{"formula": "Rh2Ba8N", "sg": "#12", "xc": "r2SCAN+rVV10", "NN Ba–N separation [Å]": 2.60, "NN Ba–Rh separation [Å]": 2.91}
{"formula": "ScZn3", "sg": "Cmcm", "xc": "r²SCAN", "⟨q_Bader⟩(Sc) [e]": 1.48, "⟨q_Bader⟩(Zn) [e]": -0.49}
{"formula": "Pt12InSn3", "sg": "P4/mmm", "xc": "r²SCAN", "n(Pt 5d) per atom summed over filled states": 9.0, "platinum 5d band centre (filled states only, Fermi level at zero) [eV]": -3.35, "n(In 5s) per atom summed over filled states": 1.2, "indium 5s band centre (filled states only, Fermi level at zero) [eV]": -6.31, "n(In 5p) per atom summed over filled states": 2.0, "indium 5p band centre (filled states only, Fermi level at zero) [eV]": -4.82}
{"formula": "RbAlP2O7", "sg": "P-1", "xc": "r²SCAN", "formation energy [eV atom⁻¹]": -2.71}
{"formula": "Mg2Ni4Si3", "sg": "Cmce", "xc": "r²SCAN", "worst-axis ρ0λ [×10⁻¹⁶ Ω m²]": 17.3}
{"formula": "Cu(NO3)2·6H2O", "sg": "#2", "xc": "r2SCAN+rVV10", "cell volume per atom [Å³/atom]": 8.2, "experimental value": "volume 8.55 Å³/atom (93 K, diffraction)"}
{"formula": "Ga3SrGe", "sg": "#107", "xc": "r²SCAN", "cell volume per atom [Å³/atom]": 21.5}
{"formula": "C14H14N12O6Zn", "sg": "#2", "xc": "r2SCAN+rVV10", "first-order pressure coefficient of the electronic gap [meV/GPa]": -8.9, "calculated slope of Eg versus the natural logarithm of volume [eV]": 0.14, "calculated volume deformation potential of the minimum direct band gap [eV]": 0.35, "bulk modulus [GPa]": 15.3}
{"formula": "NiCoSnF6", "sg": "P312", "xc": "r2SCAN+U", "n(Ni 3d) per atom summed over filled states": 8.1, "DOS-weighted average of E − E_VBM over occupied Ni 3d states [eV]": -3.08, "n(Co 3d) per atom summed over filled states": 7.1, "DOS-weighted average of E − E_VBM over occupied Co 3d states [eV]": -2.69, "n(Sn 5s) per atom summed over filled states": 1.9, "DOS-weighted average of E − E_VBM over occupied Sn 5s states [eV]": -3.37}
{"formula": "PbGeP2O8", "sg": "#12", "xc": "r²SCAN", "n(Pb 6s) per atom summed over filled states": 2.0, "DOS-weighted average of E − E_VBM over occupied Pb 6s states [eV]": -4.80, "n(Pb 6p) per atom summed over filled states": 0.7, "DOS-weighted average of E − E_VBM over occupied Pb 6p states [eV]": -3.31, "n(Ge 4s) per atom summed over filled states": 0.6, "DOS-weighted average of E − E_VBM over occupied Ge 4s states [eV]": -9.73}
{"formula": "TaCrCa2O6", "sg": "#11", "xc": "r2SCAN+U", "cell volume per atom [Å³/atom]": 11.5}
{"formula": "K3PO3S", "sg": "R3c", "xc": "r²SCAN", "NN P–O separation [Å]": 1.54, "NN P–S separation [Å]": 2.12, "NN K–O separation [Å]": 2.70}
{"formula": "SnHfRu2", "sg": "#123", "xc": "r²SCAN", "real part of the dielectric function at 633 nm": 14, "imaginary permittivity ε″ at 633 nm": 15}
{"formula": "In2SrAs2", "sg": "#10", "xc": "r2SCAN+rVV10", "average volume of strontium atoms by Bader partitioning [Å^3]": 20.0, "average volume of indium atoms by Bader partitioning [Å^3]": 25.5, "average volume of arsenic atoms by Bader partitioning [Å^3]": 34.0}
{"formula": "ZnNi3Si2", "sg": "#1", "xc": "r²SCAN", "intraband plasma frequency [eV]": 3.38, "√⟨v_F²⟩ [×10⁵ m/s]": 3.87, "ρλ [×10⁻¹⁶ Ω m²]": 18.2, "lowest free-carrier plasma energy [eV]": 3.15, "maximum plasma energy ħω_p [eV]": 3.54, "product of bulk resistivity and mean free path (ρ0λ) along the optimal axis [×10⁻¹⁶ Ω m²]": 16.2}
{"formula": "BiBSe3O9", "sg": "#14", "xc": "r²SCAN", "energy separation ΔE to the next valence band [eV]": 0.00}